First-principles data

Formula & Space group & System & observed & Method & Remark & Result \\
\hline
CdZn2O3 & P63mc & - & - & GGA-PBEsol & - & V/N 13.2 Å3/atom \\
Ga4TeSe3 & P-3m1 & P-3m1 order with 17% unlike pairs & - & HSE & - & calculated E$_{g}$ (direct) 1.358 eV \\
Rb$_{2}$BrI & P4/mmm, #123 & on the lattice of Cs2BrI & - & PET-MAD-S 1.6+D3(BJ) (machine-learned potential) & - & K$_{0}$ 8 GPa \\
Al$_{5}$P$_{4}$As & I$\bar{4}$, #82 & - & - & GGA-PBEsol & - & V/N 20.9 Å3/atom \\
FeMnCoS$_{4}$ & Imma, #74 & - & - & WC & not the ground state & net spin moment 0.65 μB/atom \\
Zn4S3Te & Cm & - & - & PBE0 & - & calculated E$_{g}$ (direct) 2.598 eV \\
GaInS$_{2}$ & Pmn2$_{1}$, #31 & - & - & GGA-PBEsol & - & CBM effective mass 0.27 m₀ \\
cubic NiO & - & -1% biaxial strain in the (110) plane & unstrained NiO (Fm-3m): volume = 9.11 Å³/atom (diffraction) & MACE-MPA-0 (machine-learned potential) & - & V/N 9.5 Å3/atom \\
ZnMg$_{3}$O$_{4}$ & Cmmm, #65 & -3% biaxial strain in the (001) plane & - & GGA-PBEsol & - & energy relative to the unstrained structure 20.97 meV atom⁻¹; average of the two in-plane principal stresses (tension taken as positive) -12.09 GPa \\
Ga$_{2}$ScYN$_{4}$ & I$\bar{4}$, #82 & - & - & WC & - & calculated bandgap 2.41 eV \\
SnSi$_{4}$C$_{5}$ & I$\bar{4}$m2, #119 & +1.5% biaxial strain in the (100) plane & - & LDA & - & calculated E$_{g}$ (direct) 1.068 eV \\
WTaO$_{4}$ & I$\bar{4}$m2, #119 & - & - & GGA-PBEsol & - & calculated bandgap 0.00 eV \\
Ge$_{2}$BiSb$_{3}$Te$_{8}$ & R3m, #160 & - & - & LDA & - & DOS near E$_{F}$ (about ±0.4 eV) 0.404 states/eV per atom \\
Mg3Cu5O8 & Pm & - & - & LDA & - & V/N 11.0 Å3/atom \\
Mg$_{3}$P & Pm$\bar{3}$m, #221 & - & - & rSCAN & - & calculated bandgap 0.00 eV \\
GaAlCs$_{2}$S$_{4}$ & C2, #5 & -1.2% biaxial strain in the (001) plane & - & HSE06@PBE & - & calculated bandgap 4.35 eV \\
Hf4S3Se3Te2 & Pm & - & - & PBE+D3(BJ) & - & mean distance d$_{avg}$ of the 6 nearest atoms from the Hf site 2.670 Å \\
Li$_{3}$PS$_{4}$ & I$\bar{4}$2m, #121 & at 5 GPa & - & GGA-PBEsol & - & calculated bandgap 2.51 eV \\
CdMn2ZnTe4 & R3m & - & - & SevenNet-l3i5 (machine-learned potential) & without LO-TO splitting & highest optical phonon frequency at Γ 191 cm-1 \\
Sn$_{2}$GeSi & Pmm2, #25 & -0.75% biaxial strain in the (100) plane & - & PET-OMAD-S (machine-learned potential) & - & energy relative to the unstrained structure 0.976 meV atom⁻¹; average of the two in-plane principal stresses (tension taken as positive) -0.739 GPa \\
Ni$_{2}$FeO$_{4}$ & Fd$\bar{3}$m, #227 & -0.75% biaxial strain in the (001) plane & - & GGA-PBEsol & doubtful & DOS near E$_{F}$ (about ±0.4 eV) 0.752 states/eV per atom; energy relative to the unstrained structure 0.427 meV atom⁻¹; average of the two in-plane principal stresses (tension taken as positive) -0.950 GPa \\
Ni$_{5}$PtCoFe$_{7}$ & P4mm, #99 & - & - & PET-OMat-S (machine-learned potential) & - & polycrystalline shear modulus in the Voigt-Reuss-Hill approximation 90.59 GPa; Hill Young's modulus E$_{H}$ 221.1 GPa; C$_{11}$ 292.9 GPa; C$_{12}$ -7.58 GPa; C$_{13}$ 100.7 GPa; C$_{33}$ 215.0 GPa \\
CaH12O6Br2 & P321 & -1% uniaxial strain along [0001] & unstrained CaH12O6Br2 (P321): volume = 11.04 Å³/atom (diffraction) & LAK & - & V/N 10.5 Å3/atom \\
Sn$_{3}$P$_{4}$ & P6$_{3}$/m, #176 & - & - & PET-OMat-S (machine-learned potential) & - & polycrystalline shear modulus in the Voigt-Reuss-Hill approximation 13.84 GPa; Hill Young's modulus E$_{H}$ 36.77 GPa; C$_{11}$ 53.88 GPa; C$_{12}$ 33.13 GPa; C$_{13}$ 21.56 GPa; C$_{33}$ 61.41 GPa \\
Nb$_{3}$Hf & P2/m, #10 & - & - & r²SCAN & - & DOS near E$_{F}$ (about ±0.2 eV) 1.291 states/eV per atom \\
NiPdPt$_{2}$Ge$_{4}$ & Pm, #6 & - & - & optB88-vdW & doubtful: it includes the strain energy of another functional's geometry & formation enthalpy -0.39 eV/atom \\
rock-salt MnO & Fm$\bar{3}$m, #225 & - & a = 4.444 Å (rock salt), density = 5.4 g/cm³ (manganosite) & GGA-PBEsol & not the ground state & unit-cell edge length a 4.342 Å; crystal density 5.756 g/cm^3; mean nearest-neighbour distance 2.171 Å \\
PbSn$_{2}$Y & P4/mmm, #123 & - & - & PET-OMat-S (machine-learned potential) & - & polycrystalline shear modulus in the Voigt-Reuss-Hill approximation 16.62 GPa; Hill Young's modulus E$_{H}$ 45.09 GPa; C$_{11}$ 67.32 GPa; C$_{12}$ 45.89 GPa; C$_{13}$ 41.73 GPa; C$_{33}$ 78.25 GPa \\
Zn2STe & R3m & - & - & Stillinger-Weber (force field) & - & min. optical phonon freq. at Γ (imag. as negative) 84.85 cm-1 \\
BaSrCa2Ti4O12 & I4/mmm & +3% biaxial strain in the (001) plane & - & rigid-ion Morse (force field) & - & V/N 12.3 Å3/atom \\
Ta2O5 & Cm & +3% shear strain between [010] and [001] & - & MACE-MPA-0 (machine-learned potential) & - & energy relative to the unstrained structure 1.823 meV atom⁻¹; σ$_{shear}$ 1.483 GPa \\
TiO$_{2}$ & P3$_{2}$21, #154 & -1.2% biaxial strain in the (11-20) plane & - & GGA-PBEsol & - & strain component in the direction normal to (11$\bar{2}$0) -0.608 % \\